- Ca1 Ni1 Rh1 Sn2 (I-4m2, No. 119): r²SCAN (remark: without LO-TO splitting) highest optical phonon frequency at Γ 233 1/cm
- Pb2 S2 Se2 Ti1 (Fmm2, No. 42): r²SCAN me* 0.32 m_0
- In1 Li1 S1 Se1 (I212121, No. 24): PBEsol calculated band gap Eg 1.87 eV
- Rh1 Ta1 (P4/mmm, No. 123): HSE06 density of states within about 0.4 eV of the Fermi energy 0.629 states/eV per atom
- Fe1 W3 (Fm-3m, No. 225): HSE06 (remark: not the ground state) elastic stiffness coefficient c44 118.9 GPa, largest local magnetic moment (spin contribution) 3.130 μB, isotropic Poisson ratio (VRH) 0.327, longitudinal sound speed in the polycrystalline material 4.896 km/s, speed of sound (shear waves, polycrystal) 2.484 km/s, θD from elastic constants 335.1 K
- Al2 Ga1 N3 (Immm, No. 71): r²SCAN calculated band gap Eg 3.40 eV [experimental value: Al2 Ga1 N3 (alloy, P63mc): band gap 4.87 eV (film, optical transmittance and reflectance)]
- In1 Sb2 Se1 (P-1, No. 2): MVS me* 0.27 m_0
- zinc-blende BeS (F-43m, No. 216): r²SCAN orientation-averaged phonon thermal conductivity at 300 K 149.3 W/mK, mean phonon thermal conductivity κph at 300 K, excluding phonon-isotope scattering 162.4 W/mK